Simulation summary

Formula  Symmetry  Case  expt.  Theory  Remark  Result
Ba3(BO3)As  P63/mmc  (11-28) surface  -  r2SCAN+rVV10  -  semilocal IP 3.00 eV; semi-local DFT electron affinity (EA) 1.24 eV
Cu2HgSe3  Cc  -  -  r2SCAN+rVV10  -  bulk elastic modulus 70 GPa
Zr2NbGe2  P4/mbm  -  -  r2SCAN  -  volume 18.5 A^3/atom
YWN₃  C2/c, No. 15  palladium-for-yttrium substitution  -  the study of a defect (r2SCAN, against HSE06's band edges)  -  E_form (mid-gap Fermi level, growth conditions favoring the defect) 5.14 eV
ZrSi₂O₆  C2/c, No. 15  -  -  r2SCAN  -  D_calc 3.50 g/cm³; energy relative to competing phases 58 meV/atom; cohesive energy (E_coh) 6.79 eV per atom
PbCl2  Fm-3m  -  PbCl2 (Pnma): band gap = 4.86 eV (probably a direct gap, at an unstated temperature, from optical spectra, on microcrystals embedded in NaCl)  HSE06  -  calculated VBM–CBM gap 4.36 eV
Ag₂SeO₄  Fddd, No. 70  -  -  r2SCAN+rVV10  -  bulk elastic modulus 72 GPa
CoF2  P42/mnm  -  -  r2SCAN  -  net magnetic moment μ 0.00 μB per atom
ordered VW₀.₅Mo₀.₅  Fm3̄m, No. 225  -  -  r2SCAN  -  net magnetic moment μ 0.00 μB per atom
Ti₃Re₂Ni (103)  P4/mmm, No. 123  NM calculation  -  r2SCAN  -  workfunction 4.54 eV
ordered TlIn₀.₅Ga₀.₅Te₂  I4̄2m, No. 121  -  TlIn0.5Ga0.5Te2 (alloy, I4/mcm): band gap = 0.88 eV (photocurrent spectrum)  G0W0 with spin-orbit coupling  -  calculated VBM–CBM gap 1.08 eV
GdRh₃  Pm3̄m, No. 221  -  -  r2SCAN  the magnetic order is undecided  largest site-resolved magnetic moment 7.00 μB; Js 1.24 T; abs(P(EF)) 13 %; ferromagnetic stabilization energy relative to the lowest competing magnetic order 4 meV per magnetic atom